Computed values

## In<sub>2</sub>NbSbO<sub>8</sub> [Cm, monoclinic]
optB88-vdW results
remark: doubtful
hole effective mass (harmonic mean over directions): 5.992 mₑ

## CdHgZnS<sub>3</sub> [P3m1, trigonal], (0001) biaxial strain, ε = +1%
Stillinger-Weber (force field) results
remark: without LO-TO splitting
highest phonon wavenumber at q = 0 (without LO–TO splitting): 439 cm^-1

## lutetium scandate [P3m1, trigonal]
LAK results
remark: doubtful: the cell is unstable against strain in DFT
elastic modulus C<sub>44</sub>: 88.95 GPa
ν<sub>H</sub>: 0.351
longitudinal wave velocity of the polycrystalline aggregate: 5.838 km s⁻¹
speed of sound (shear waves, polycrystal): 2.800 km s⁻¹
Debye temperature from elastic wave velocities: 406.2 K

## Pb<sub>3</sub>ZrTi<sub>2</sub>O<sub>9</sub> [Cmm2, orthorhombic]
r²SCAN+rVV10 results
remark: doubtful: it includes the strain energy of another functional's geometry
E<sub>form</sub>: -2.64 eV per atom

## SnSiC<sub>2</sub> [P6<sub>3</sub>mc, hexagonal], -0.5% uniaxial deformation along [0001]
GW (G0W0 from PBE) results
computed E<sub>g</sub> (direct): 2.908 eV

## Ti<sub>2</sub>SeS [P-6m2, hexagonal]
PBE results
atomic volume: 16.1 Å^3/atom

## Ga<sub>2</sub>AlN<sub>2</sub>As [P3m1, trigonal]
PET-OMat-S (machine-learned potential) results
compression modulus: 106 GPa

## SnPbGeSi<sub>3</sub>N<sub>8</sub> [Pm, monoclinic]
PBE results
atomic volume: 12.9 Å^3/atom

## KEuHfMoO6 [F-43m]
PBEsol results
atomic volume: 12.8 Å^3/atom

## FeSi-type ruthenium monosilicide [P2<sub>1</sub>3, cubic], +1.5% uniaxial deformation along [001]
PBE0 results
remark: doubtful: the step to a band edge, which was taken from another method's bands, may not hold here
computed E<sub>g</sub> (direct): 1.472 eV
measured: unstrained RuSi (P213): band gap 0.26 eV (electrical transport)

## Ba<sub>3</sub>Hf<sub>2</sub>SnO<sub>9</sub> [P-3m1, trigonal]
MACE-MPA-0 (machine-learned potential) results
remark: without LO-TO splitting
highest phonon wavenumber at q = 0 (without LO–TO splitting): 729 cm^-1

## SnAsO3 [Fm-3m]
PBEsol results
effective mass of electrons: 0.24 mₑ